Computed values

With HSE12, we obtain for intermetallic Rh5Mg (space group Cmmm, no. 65) a volume per atom of 13.8 Å3/atom.
With MS1, we obtain for SnPbTe2 (space group R-3m) a volume per atom of 32.8 Å3/atom.
With rVV10, we obtain for AlBN2 (space group P-4m2, no. 115) (-4.5% [100] uniaxial strain) a volume per atom of 8.0 Å3/atom.
Calculations on SrRhNi (space group Imma) with vdW-DF3-opt1 yield a volume per atom of 17.4 Å3/atom.
With vdW-DF2, we obtain for body-centered cubic Li a volume per atom of 19.4 Å3/atom. Measurements on it find a volume of 21.63 Å³/atom (293 K, diffraction).
Calculations on cubic Ca2Ge (-0.75% biaxial strain parallel to (001)) with PET-OMat-S (machine-learned potential) yield a volume per atom of 30.8 Å3/atom. In the lab, unstrained Ca2Ge (P63mc) shows a volume of 31.39 Å³/atom (diffraction).
Calculations on Fe2Co3Sn (space group P-3m1) with PBEsol yield a volume per atom of 12.3 Å3/atom.
Calculations on intermetallic NbVW (space group P3m1, no. 156) with PBEsol yield a volume per atom of 15.4 Å3/atom.